[DFT-HSE06] monoclinic fergusonite LuNbO4: calculated smallest direct gap = 5.419 eV, hole mass (harmonic mean over directions) = 1.678 m_e
[HSE06+D3] SiCl3At (Pmn21): calculated smallest direct gap = 4.843 eV, hole mass (harmonic mean over directions) = 4.649 m_e
[DFT-r2SCAN] Li2BaSiSTeSe2 (Cm): calculated smallest direct gap = 2.039 eV
[rVV10] C7H8Te (P21), on the lattice of C7H8Se: calculated smallest direct gap = 2.386 eV
[M08-SO] Ba2HfZrF12 (C222), +1.5% (100) biaxial strain: calculated smallest direct gap = 12.24 eV
[DFT-HSE06] Nb2MoO8 (Cmm2), 2.5 GPa: calculated smallest direct gap = 2.938 eV, hole mass (harmonic mean over directions) = 2.126 m_e
[B1WC] chalcopyrite AgInSe2 (I-42d), uniaxial [001] strain of +1.6%: calculated smallest direct gap = 0.862 eV, median energy of the optical transitions = 4.918 eV [experiment: unstrained AgInSe2 (chalcopyrite, I-42d): band gap = 1.24 eV]
[sX-LDA] Th4N2As2SO (C222): calculated smallest direct gap = 0.593 eV, median energy of the optical transitions = 3.442 eV
[B1WC] BaScSnF (P4/nmm): calculated smallest direct gap = 1.342 eV
[DFT-HSE06] Ga2Al2B3As7 (R3m): calculated smallest direct gap = 0.932 eV
[DD-r2SCANH] C4Br4S3 (P-1): calculated smallest direct gap = 3.896 eV
[DFT-r2SCAN] Sc6WO12 (R-3), uniaxial [1-100] strain of +2%: calculated smallest direct gap = 3.659 eV
[DFT-HSE06] ZnIn2SnAs4 (I-42m): calculated smallest direct gap = 0.545 eV
[DFT-r2SCAN] KCN (R3m), 5 GPa: calculated smallest direct gap = 6.132 eV
[HSE06+D3(BJ)] TiSe3 (Cmcm), +1.2% (010) biaxial strain: calculated smallest direct gap = 0.677 eV
[N12] PbCd3S3Se (R3m), 2 GPa: calculated smallest direct gap = 1.193 eV
[DD-RSH-CAM] Al7As4Sb3 (R3), uniaxial ε_[0001] = +2.4%, ε⊥ = 0: calculated smallest direct gap = 2.173 eV
[DFT-HSE06] Cs8SeSTe2 (P2/m): calculated smallest direct gap = 2.561 eV
[rMGGAC] AlAsSiS (P3m1), +1% biaxial strain in the (0001) plane: calculated smallest direct gap = 2.696 eV
[DFT-r2SCAN] Ge2S3Se, 2D sheet: calculated smallest direct gap = 0.578 eV
[DFT (LDA)] SnGeO3 (P-31m): calculated smallest direct gap = 1.307 eV
[rVV10] C2H2N6O4 (P2_1/c), 3 GPa: calculated smallest direct gap = 2.736 eV
[DFT-HSE06] ZrTe (P6_3mc) (remark: doubtful: the gap is so narrow that the bands may be crossed or inverted): calculated smallest direct gap = 0.366 eV
[DFT-HSE06] AgCl (R3m): calculated smallest direct gap = 2.649 eV, hole mass (harmonic mean over directions) = 0.917 m_e [experiment: AgCl (Fm-3m): smallest direct gap = 5.1 eV (roughly, at an unstated temperature, from the absorption edge)]
[HSE06+D3(BJ)] Sc2Bi2Sb2Te9 (Cm), 4 GPa: calculated smallest direct gap = 0.901 eV
[DFT-HSE06] Rb2SBr4 (I4/mmm): calculated smallest direct gap = 3.180 eV
[GW (G₀W₀@r2SCAN)] KAlSe2 (I-42d), 4 GPa: calculated smallest direct gap = 4.527 eV
[DFT-HSE06] CuInCr4Se8 (F-43m), UUDD spin arrangement: calculated smallest direct gap = 1.023 eV, largest spin moment on one atom = 3.047 μB
[r2SCAN+D3(BJ)] C18H12F4 (P-1), uniaxial ε_[010] = +2%, ε⊥ = 0: calculated smallest direct gap = 1.592 eV
[GW (G₀W₀@HSE06)] Ge2H7NS (Cc): calculated smallest direct gap = 5.146 eV
[evGW0@r2SCAN] orthorhombic antiperovskite Ca3SiO (Pnma), 4.5 GPa: calculated smallest direct gap = 0.754 eV [experiment: Ca3SiO (Pnma) at ambient pressure: band gap = 0.87 eV (powder, diffuse reflectance)]
[evGW@r2SCAN] RbBrCl2 (R-3m), (0001) plane strained biaxially by +2%, remaining dimensions unchanged: calculated smallest direct gap = 6.605 eV